Simulation summary

Crystal, Symmetry, System, measured, Theory, Remark, Result
rock-salt CdSe, -, +1.2% isotropic strain within the (110) plane, unstrained CdSe (P63mc): volume = 28.05 Å³/atom (diffraction), MS2, -, cell volume per atom 23.0 Å^3/atom
VNb, P4/nmm, -, -, MACE-MPA-0 (machine-learned potential), -, cell volume per atom 15.8 Å^3/atom
CaZn3SeTe3, No. 160, "under biaxial strain of +1.6% in the (0001) plane, other dimensions fixed", -, r²SCAN, -, softest optical mode frequency at q = 0 (negative if unstable) 24.09 cm-1; direction-averaged optical dielectric constant 6.567; n∞ (orientational average) 2.563
Sn2P2Te5, No. 164, -, -, r²SCAN+rVV10, doubtful: the gap is so narrow that the bands may be crossed or inverted, calculated minimum direct band gap 0.100 eV
ZrIrZnIn, No. 216, -, -, PBEsol, -, density of states N(E) averaged over approximately EF ± 0.2 eV 0.217 states/eV per atom; mean magnitude of the group velocity on the Fermi surface 2.716 10⁵ m/s
Ag2ScGaSe2Te2, C2, -, -, PET-MAD-S 1.6 (machine-learned potential), -, bulk modulus K 47 GPa
GaPOS3, No. 1, "ε_[001] = +1.2%, uniaxial", -, r²SCAN, -, "ΔE vs. the undeformed cell 0.311 meV atom⁻¹; σ (uniaxial, tension positive) 0.397 GPa"
gamma′-Ni3Al, -, "ε_[001] = -1%, uniaxial", "unstrained Ni3Al (cubic Cu3Au type (L1_2), Pm-3m): ordered moment = 0.075 μB (for Ni, magnetisation)", r²SCAN, -, "density of states N(E) averaged over approximately EF ± 0.2 eV 0.557 states/eV per atom; mean magnitude of the group velocity on the Fermi surface 3.157 10⁵ m/s; spin polarisation near the Fermi level -62.70 %; maximum atom-resolved spin moment 0.350 μB; ΔE vs. the undeformed cell 0.525 meV atom⁻¹; σ (uniaxial, tension positive) -1.478 GPa"